Simulation summary

CTe2 (carbon ditelluride) (space group No. 60), P = 2 GPa by SCAN -> computed energy band gap 0.15 eV
Pt4Zr4SiGe3 (space group No. 6) by DFT-PBEsol -> volume 16.6 Å³/atom
AlAgTi (space group No. 194) by optB88-vdW -> volume 16.6 Å³/atom
C10H20N6NiO8S2 (space group No. 2), P = 2 GPa by DFT (LDA) (remark: doubtful: the cell isn't fully relaxed) -> volume 7.9 Å³/atom; vs experiment: C10H20N6NiO8S2 (P-1) at ambient pressure: volume 9.36 Å³/atom (293 K, diffraction)
Mg3MoN3 (space group Cmcm) by GAM (remark: doubtful: it relaxed to a cell whose proportions differ from the given one's by over 8%) -> volume 12.3 Å³/atom
Sn2Pd2Nd (space group No. 139), ε = -3% along [100], all other strain components zero by HSEsol -> largest single-site spin moment (m_max) 3.085 μ_B
SrAs4O6Br2 (space group No. 139) by AM05 -> near-Fermi-level density of states (DOS, window half-width ≈ 0.4 eV) 0.102 states/eV per atom
ZnSnPbTe3 (space group No. 107) by DFT-r2SCAN -> a 4.488 Å, lattice constant c 18.38 Å, density 6.943 g/cm³, mean nearest-neighbor separation 2.857 Å
Mg4Rb2Cs2Sb3As (space group No. 107) by PET-OMAD-S (machine-learned potential) -> c44 8.24 GPa, Poisson's ratio (Hill) 0.245, longitudinal wave speed cL in a polycrystal 2.978 km s⁻¹, aggregate shear-wave velocity VS 1.731 km s⁻¹, Debye temperature from elastic constants 178.2 K
Cd6Zn2Se5Te3 (space group P3m1), +0.75% shear strain between [0001] and [1-100] by DFT-r2SCAN -> E_strain 0.064 meV/atom, shear stress τ 0.101 GPa
Mn2PdNiSb2 (space group R3m), +1% biaxial strain in the (0001) plane by DFT-PBEsol -> computed energy band gap 0.00 eV
Ga3Ca3Si2SbO14 (space group No. 150) by M06-2X -> computed energy band gap 8.71 eV
Ni2CuSn3 (space group No. 167) by rMS-RPBEl -> near-Fermi-level density of states (DOS, window half-width ≈ 0.4 eV) 0.464 states/eV per atom
Pd2NiCo (space group No. 187) by DFT (LDA) (remark: doubtful: it includes the strain energy of another functional's geometry) -> E_form 0.13 eV/atom
AuAgK2O2 (space group No. 12) by DFT-r2SCAN -> computed lowest direct bandgap 1.821 eV
HgBe3S4 (space group No. 215) by DFT-PBEsol -> computed energy band gap 2.37 eV
Ga4Mn (space group No. 229), biaxially strained by +2% in the (110) plane by LDA (VWN) (remark: not the ground state) -> net magnetic moment μ 0.10 μB per atom
NbCuAl (space group Imma) by HSE12s -> near-Fermi-level density of states (DOS, window half-width ≈ 0.2 eV) 0.422 states/eV per atom
Fe6SiGe (space group No. 123), ferromagnetic (100) planes stacked antiferromagnetically by rMGGAC -> near-Fermi-level density of states (DOS, window half-width ≈ 0.2 eV) 0.731 states/eV per atom, DOS spin polarization near EF 3.45 %, largest single-site spin moment (m_max) 2.869 μ_B
In2Au (space group No. 225), biaxially strained by +3% in the (110) plane by DFT-HSE06 -> near-Fermi-level density of states (DOS, window half-width ≈ 0.2 eV) 0.317 states/eV per atom, average vF 13.13 10⁵ m/s, E_strain 7.790 meV/atom, mean in-plane stress σ∥ (positive = tensile) 1.917 GPa
cubic perovskite NbSrO3 (space group No. 221), biaxially strained by +1% in the (001) plane by DFT-r2SCAN -> volume 13.4 Å³/atom; vs experiment: unstrained NbSrO3 (Pnma): volume 13.07 Å³/atom (diffraction)
Y3La5Sb8 (space group No. 166), biaxially strained by +1.5% in the (0001) plane by DFT-PBEsol -> E_strain 3.345 meV/atom, mean in-plane stress σ∥ (positive = tensile) 1.196 GPa
MgSn2PbTe4 (space group P2/m) by PET-MAD-S 1.6 (machine-learned potential) -> bulk modulus 41 GPa
Ni2PbF6 (space group No. 162) by r2SCAN+rVV10 -> electron effective mass 2.19 m₀